First-principles data

We ran MACE-MPA-0 (machine-learned potential) on rhombohedral BiNaTe2 [R-3m] and found that its volume is 34 Å³/atom.

When KYIn2As2 [Pmm2] (at 3 GPa) is calculated with LDA, the calculated band gap is 0.0 eV.

When rhombohedral MgSiN2 (magnesium silicon nitride) [R3m] (biaxial ε_∥ = -1.5%, (0001) plane) is calculated with PBE, the lattice constant a is 3.052 Å, the lattice constant c is 16.06 Å, the density is 3.092 g/cm³, the mean distance to the nearest neighbour is 1.783 Å, the shortest distance from Si to its first shell of neighbours is 1.641 Å and the longest distance from Si to its first shell of neighbours is 1.641 Å. Measurements on unstrained MgSiN2 (Pna21) find a density of 3.14 g/cm³ (ceramic, 300 K).

When orthorhombic ZnMg3O4 [Cmmm] is calculated with revPBE+U, the calculated band gap is 3.7 eV.

We ran EAM (force field) on monoclinic MoW7 [C2/m] (biaxial ε_∥ = +0.5%, (001) plane) and found that its volume is 16 Å³/atom.

We ran MACE-MPA-0 (machine-learned potential) on hexagonal Nb4N2O [P-6m2] (remark: without LO-TO splitting) and found that its highest zone-center phonon is 775 cm-1.

When hexagonal Zn3Mn [P63/mmc] (+2% uniaxial deformation along [1-100]) is calculated with PBEsol, the volume is 13 Å³/atom. Experiment gives unstrained Zn3Mn (Pm-3m) a volume of 14.38 Å³/atom (diffraction).

When trigonal AlGa2P3 [P3m1] is calculated with GFN1-xTB (tight binding), the volume is 22 Å³/atom.

When tetragonal Al3Cu3Ni2 [P4mm] is calculated with r2SCAN, the density of states within about 0.2 eV of the Fermi level is 0.378 states/eV per atom.

We ran PBEsol on PbRuO3Te [Amm2] and found that its density of states within about 0.2 eV of the Fermi level is 0.547 states/eV per atom, its spin polarisation near the Fermi level is 1.87 % and its largest spin moment on one atom is 0.571 μB.

We ran PET-OMat-S (machine-learned potential) on TiMoGeSi3 [Amm2] and found that its shear modulus (Hill average) is 107.8 GPa, its Young's modulus (Hill average) is 263.0 GPa, its Poisson's ratio (Hill average) is 0.220, its longitudinal speed of sound in a polycrystal is 7.180 km/s, its transverse speed of sound in a polycrystal is 4.301 km/s and its elastic Debye temperature is 583.9 K.

We ran PBEsol on rhombohedral CuNi2Co2 [R3m] (remark: doubtful: it includes the strain energy of another functional's geometry) and found that its formation energy is 0.0 eV/atom.

When rhombohedral Al4NPSb2 [R3m] is calculated with MACE-MPA-0 (machine-learned potential), the volume is 22 Å³/atom.

We ran PBEsol on orthorhombic Zr2PbMgO6 [Pmm2] and found that its calculated smallest direct gap is 3.192 eV.

We ran PBE on rhombohedral GaIn6As7 [R3m] (biaxial ε_∥ = -0.5%, (0001) plane) and found that its strain normal to the (0001) plane is 0.282 %.

We ran rigid-ion Morse (force field) on monoclinic GeSiO4 [P21/c] (+2% strain along [001], no Poisson relaxation) and found that its energy relative to the unstrained cell is 4.978 meV/atom and its uniaxial stress, positive in tension is 8.781 GPa.

When orthorhombic Ti2HfSi3 [Cmmm] (P = 8 GPa) is calculated with PBEsol (remark: doubtful), the density of states within about 0.2 eV of the Fermi level is 0.474 states/eV per atom.

We ran PET-OMat-S (machine-learned potential) on tetragonal K2PdF4 (potassium tetrafluoropalladate(II)) [I4/mmm] and found that its volume is 18 Å³/atom.

We ran PBE on a two-dimensional structure of LaLuTe6 and found that its work function is 5.2 eV.

We ran r2SCAN on rhombohedral Si3C [R3m] and found that its lowest optical phonon at the zone centre (negative if imaginary) is 160.6 cm⁻¹.

When CoNiAl2 [P4/mmm] (+2.4% biaxial strain in the (100) plane) is calculated with EAM (force field), the lowest optical phonon at the zone centre (negative if imaginary) is 158.2 cm⁻¹.

When InAlAs2 [P-6m2] is calculated with PBE+D3(BJ) (remark: doubtful: it includes the strain energy of another functional's geometry), the formation energy is 0.0 eV/atom.

When rhombohedral CuMg6O7 [R-3m] is calculated with MACE-MPA-0 (machine-learned potential) (remark: without LO-TO splitting), the highest zone-center phonon is 639 cm-1.

When orthorhombic Sn4InCuAu2 [Pmn21] is calculated with PET-MAD-S 1.6 (machine-learned potential), the volume is 23 Å³/atom.